DFT results

- Cd3HgSe2Te2 (Pm, no. 6): DFT-r2SCAN lattice constant a 7.779 Å, lattice constant b 4.502 Å, lattice constant c 7.787 Å
- Cd5S3Se2 (Immm, no. 71): DFT-r2SCAN lattice constant a 3.917 Å, lattice constant b 5.555 Å, lattice constant c 19.62 Å
- FePt2Au (R-3m): DFT-r2SCAN lattice constant a 2.777 Å, lattice constant c 27.41 Å, density 17.50 g/cm³, mean distance to the nearest neighbour 2.660 Å, shortest distance between two atoms 2.621 Å
- ScTiNi (Pnma), Ta substituting for Sc, 1 in 8: DFT-r2SCAN lattice constant a 6.213 Å, lattice constant b 4.311 Å, lattice constant c 7.377 Å, mean distance from the doped site to its nearest neighbour 2.453 Å, change in volume per atom -1.575 %
- delafossite YCuO2 (R-3m, no. 166), In atom occupying a Cu lattice site (In_Cu), 1/13 substitution: DFT-HSE06 lattice constant a 3.526 Å, lattice constant c 17.23 Å, mean distance from the doped site to its 2 nearest neighbours 2.197 Å, change in volume per atom 0.946 %
- Ag3Zn4Al2 (C2/m), Cu substituting for Ag (next to 2 Ag, 4 Al and 6 Zn), 1 in 12: DFT-r2SCAN (remark: doubtful: the k-mesh, or the interpolation on it, may be too coarse) lattice constant a 12.02 Å, lattice constant b 3.927 Å, lattice constant c 6.176 Å
- LaScZn4 (F-43m, no. 216): DFT-PBEsol lattice constant a 7.586 Å
- TaPtS2Se2 (P3m1), Fe substituting for Ta, 1 in 4: r2SCAN+rVV10 lattice constant a 3.528 Å, lattice constant c 11.53 Å, mean distance from the doped site to its 6 nearest neighbours 2.437 Å, change in volume per atom -1.273 %
- two-layer pseudowollastonite (CaSiO3) (C2/c), Sn substituting for Si (site 1 of 2), 1 in 6: DFT-HSE06 lattice constant a 11.93 Å, lattice constant b 6.886 Å, lattice constant c 10.74 Å, mean distance from the doped site to its 4 nearest neighbours 1.927 Å, change in volume per atom 3.193 %
- Au (Fm-3m), Nb substituting for Au, 1 in 27: DFT-r2SCAN lattice constant a 4.126 Å, mean distance from the doped site to its 12 nearest neighbours 2.887 Å, change in volume per atom 0.238 %
- rhombohedral BaTiO3, Lu atom occupying a Ti lattice site (Lu_Ti), 1/7 substitution: DFT-PBEsol lattice constant a 5.693 Å, lattice constant c 6.987 Å, mean distance from the doped site to its 6 nearest neighbours 2.162 Å, change in volume per atom 2.998 %
- B2 VRu, Hf atom occupying a Ru lattice site (Hf_Ru), x_Hf = 6.25%: DFT-r2SCAN lattice constant a 2.999 Å, mean distance from the doped site to its 8 nearest neighbours 2.622 Å, change in volume per atom 1.316 %
- VCo3Se4 (P-43m, no. 215): DFT-r2SCAN lattice constant a 5.298 Å
- K2HgTe2 (C2/m): DFT-HSE06 lattice constant a 7.237 Å, lattice constant b 7.163 Å, lattice constant c 9.358 Å, density 3.850 g/cm³, mean distance to the nearest neighbour 3.003 Å, β of the conventional cell 108.3 °
- YPt9Ga2 (P4/mmm, no. 123): DFT-r2SCAN lattice constant a 3.990 Å, lattice constant c 11.83 Å
- Ti2N2S (Cmc2_1, no. 36): DFT-HSE06 lattice constant a 11.38 Å, lattice constant b 5.926 Å, lattice constant c 5.323 Å, density 2.883 g/cm³, mean distance to the nearest neighbour 1.966 Å, shortest distance between two atoms 1.888 Å
- corundum V2O3 (R-3c, no. 167), Sn atom occupying a vanadium lattice site (Sn_V), 1/16 substitution: DFT-PBEsol (remark: doubtful) lattice constant a 4.838 Å, lattice constant c 14.24 Å, mean distance from the doped site to its 6 nearest neighbours 2.061 Å, change in volume per atom 2.719 %
- Ba2Ag4Bi3Sb (P-4m2, no. 115): DFT-r2SCAN lattice constant a 4.980 Å, lattice constant c 11.69 Å
- Zr2Ta3C5 (C2/m, no. 12): DFT-r2SCAN lattice constant a 5.570 Å, lattice constant b 3.216 Å, lattice constant c 13.31 Å
- WC-type ZrTe, Ta atom occupying a Zr lattice site (Ta_Zr), 1/18 substitution: DFT-r2SCAN lattice constant a 3.800 Å, lattice constant c 3.853 Å, mean distance from the doped site to its 6 nearest neighbours 2.877 Å, change in volume per atom -0.708 %
- Cu2CdGeS4 (I-42m, no. 121): DFT-r2SCAN lattice constant a 5.501 Å, lattice constant c 10.46 Å
- YAu8Al2 (C2/m, no. 12): DFT-r2SCAN lattice constant a 13.99 Å, lattice constant b 4.256 Å, lattice constant c 7.563 Å
- CaN6 (Fddd, no. 70): DFT-HSE06 lattice constant a 5.923 Å, lattice constant b 11.09 Å, lattice constant c 11.46 Å; vs observed: a = 5.954, b = 11.036, c = 11.331 Å (single crystal, single-crystal X-ray diffraction, on the paper's own axes)
- CdHg5Te6 (P3m1): DFT-r2SCAN lattice constant a 4.649 Å, lattice constant c 22.76 Å